HSE06 hybrid DFT gives Zr5Sn3 [P63/mcm] an average volume per atom of 22.6 A^3/atom.
vdW-DF3-opt2 gives chalcopyrite cadmium tin phosphide an average volume per atom of 25.6 A^3/atom.
vdW-DF3-opt2 predicts that Re<sub>2</sub>C [P6<sub>3</sub>/mmc, hexagonal] has a formation energy per atom of -0.10 eV per atom.
revTPSS gives L21 Co<sub>2</sub>TiAl a spin contribution to the Co magnetic moment of 0.65 μB. Measurements on it find an ordered moment of 0.35 μB (for Co).
B3LYP gives rock salt strontium sulfide [Fm-3m, cubic] a highest zone-center phonon frequency with LO-TO splitting of 282 cm⁻¹ and an ω<sub>LO</sub>(q → 0) of 282 cm⁻¹. Experimentally, it has a zone-centre LO phonon of 282 cm⁻¹.
optB86b-vdW predicts that argutite (germanium dioxide) has an isotropic shear modulus of 127 GPa, a Young's modulus (isotropic average) of 321 GPa, a ν<sub>iso</sub> of 0.259, an elastic stiffness constant C<sub>11</sub> of 279 GPa, an elastic stiffness constant C<sub>12</sub> of 171 GPa and an elastic stiffness constant C<sub>13</sub> of 160 GPa. As measured, GeO2 (P42/mnm) has a shear modulus of 150.8 GPa (rutile structure, 298 K, isotropic average), a Young's modulus of 378 GPa (tetragonal, isotropic average), a Poisson's ratio of 0.256 (rutile, 293 K, Hill average of single-crystal elastic constants, ultrasonic pulse), a C11 of 337.2 GPa (rutile structure, 298 K), a C12 of 188.2 GPa (single crystal, ultrasonics) and a C13 of 187.4 GPa (single crystal, ultrasonics).
DFT (PBE) gives rock salt europium selenide [Fm-3m, cubic] an average volume per atom of 28.5 A^3/atom. As measured, it has a volume of 29.66 Å³/atom (diffraction).
HSE06 hybrid DFT predicts that langasite-type CTGS has a cell length a of 8.132 Å and a unit-cell edge length c of 4.981 Å. Experiment gives it a = 8.098, c = 4.977 Å (single crystal, 100 K, single-crystal X-ray diffraction).
DFT (PBEsol) predicts that manganese bismuth telluride [R-3m, rhombohedral] (remark: the highest polar mode's) has a TO(Γ) frequency of 149 cm⁻¹.
vdW-DF3-opt2 gives iodine monochloride [P2<sub>1</sub>/c, monoclinic] a computed band gap E<sub>g</sub> of 1.49 eV.
PET-OMATPES (a learned potential that was trained on r2SCAN), at its own relaxed structure and not DFT's gives 3R-indium monoselenide an average volume per atom of 31.0 A^3/atom.
r2SCAN+D3 predicts that cadmium chloride [R-3m, rhombohedral] has a formation energy per atom of -1.42 eV per atom. Measurements on it find a formation enthalpy of -391.5 kJ/mol (298 K).
DFT (PBE) predicts that monoclinic zinc tungstate (remark: the highest of several in any direction) has an ω<sub>LO</sub>(q → 0) of 858 cm⁻¹.
BEEF-vdW predicts that Hf3Ge2 [P4/mbm] has a cell length a of 7.165 Å and a unit-cell edge length c of 3.703 Å. Experimentally, it has a = 7.06, c = 3.72 Å (U3Si2 type).
HSE06+D3 gives EuAuSb [P6<sub>3</sub>/mmc, hexagonal] a magnetization M of 2.33 μB/atom. In the lab, it shows a saturation moment per atom of 2.28 μB (single crystal, in a saturating field, along c, Isothermal magnetization at 2 K).
r2SCAN-L gives skutterudite cobalt triphosphide a cell length a of 7.729 Å. Experimentally, it has a = 7.707 Å (skutterudite, 298 K).
RPBE gives Ba<sub>4</sub>Ge<sub>3</sub>S<sub>9</sub>Cl<sub>2</sub> [P6<sub>3</sub>, hexagonal] a formation energy per atom of -1.36 eV per atom.
BEEF-vdW predicts that rock salt indium monotelluride (remark: without LO-TO splitting) has a maximum zone-center phonon frequency (no LO-TO splitting) of 69 cm⁻¹.
rVV10 predicts that tetragonal bismuth oxyiodide has a formation energy per atom of -1.06 eV per atom.
PBE0 gives rock-salt BaO [Fm-3m] an average volume per atom of 21.2 A^3/atom.
r2SCAN meta-GGA predicts that CsCeCdSe<sub>3</sub> [Cmcm, orthorhombic] has a magnetization M of 0.17 μB/atom.
r2SCANh predicts that perovskite gadolinium manganite has a magnetization M of 0.60 μB/atom.
HSE06 hybrid DFT gives cobalt titanate [R-3, rhombohedral] (on the r2SCAN+U structure) (remark: on the structure from r²SCAN+U) an ε<sub>inf</sub> of 5.16. Measurements on it find an electronic permittivity of 4.08 (ilmenite, single crystal, along c, 300 K, far-infrared reflectivity fit).
RPBE predicts that sodium iridate [C2/m, monoclinic] has a formation energy per atom of -1.06 eV per atom.
BLYP gives Cr3C2 [Pnma] an isotropic shear modulus of 142 GPa, a Young's modulus (isotropic average) of 365 GPa, a ν<sub>iso</sub> of 0.286, an elastic stiffness constant C<sub>11</sub> of 406 GPa, an elastic stiffness constant C<sub>12</sub> of 190 GPa and an elastic stiffness constant C<sub>13</sub> of 223 GPa. Measurements on Cr3C2 (Pnma) find a shear modulus of 182 GPa (polycrystal, ultrasonic interferometry), a Young's modulus of 373 GPa (orthorhombic, ceramic) and a Poisson's ratio of 0.26 (polycrystal, ultrasonic interferometry).
PBE+U gives Ba2ZnWO6 [Fm-3m] an average volume per atom of 13.8 A^3/atom. In the lab, it shows a volume of 13.37 Å³/atom (diffraction).
B3LYP gives K2SO4 [Pnma] (remark: the highest polar mode's) a TO(Γ) frequency of 1144 cm⁻¹.
PBE+D3 predicts that cadmium telluromolybdate [P-42<sub>1</sub>m, tetragonal] (remark: D3 may have made this false) has an average volume per atom of 14.2 A^3/atom. As measured, it has a volume of 14.07 Å³/atom (293 K, diffraction).
DFT (PBE) gives chalcopyrite silver gallium selenide a cell length a of 6.046 Å and a unit-cell edge length c of 11.263 Å. In experiments on it, a = 5.992, c = 10.886 Å (chalcopyrite).
DFT (PBE) gives jamesonite Pb<sub>4</sub>FeSb<sub>6</sub>S<sub>14</sub> an average volume per atom of 25.3 A^3/atom. When Pb4FeSb6S14 (P21/c) is measured, the volume is 24.27 Å³/atom (296 K, diffraction).
BEEF-vdW gives B11 TiAg [P4/nmm] an average volume per atom of 17.9 A^3/atom. In the lab, TiAg (P4/mmm) shows a volume of 17.17 Å³/atom (diffraction).
r2SCAN+rVV10 gives rhombohedral bismuth ferrite (remark: in its own antiferromagnetic order) a magnetization M of 0.00 μB/atom. When BiFeO3 (perovskite) is measured, the saturation moment per atom is 0.01 μB (in a saturating field, 5 K, weak ferromagnetism of canted antiferromagnet, epitaxial film, SQUID magnetometry).